Formula; Space group; System; Functional; Work function [eV]; measured
CaCo2P2; -; (100) film, about 8 Å thick (on the ordered crystal's own axes); HSE06; 3.93; -
LaAuGe; P-6m2; (11-20) surface, thickness t = 8.8 Å; r2SCAN+SOC; 3.58; -
TiVC2; -; (11-20)-cut slab, about 7 Å thick, orientation given in the ordered crystal's axes, with chromium in place of the outermost vanadium; GGA-PBEsol; 4.02; -
ZrV2; P6_3/mmc; (10-10) surface, thickness t = 13.4 Å; r2SCAN+D3(BJ)+SOC; 3.60; -
Ge5Si3C2; Imm2; (0 1 0) surface, thickness t = 3.6 Å; GGA-PBEsol; 4.36; -
CuNi3Sn2Sb; Cm; (010) surface, 4.0 Å film; HSE06; 4.59; -
platinum ditelluride (PtTe2); C2/m; nanosheet, N = 2 layers; LDA; 4.66; PtTe2 (1T, P-3m1): work function 4.65 eV (single crystal, (001) face, ultraviolet photoelectron spectroscopy)
CoAg2Al2; R3m; (11-20) surface, thickness t = 7.0 Å; HSE06; 4.29; -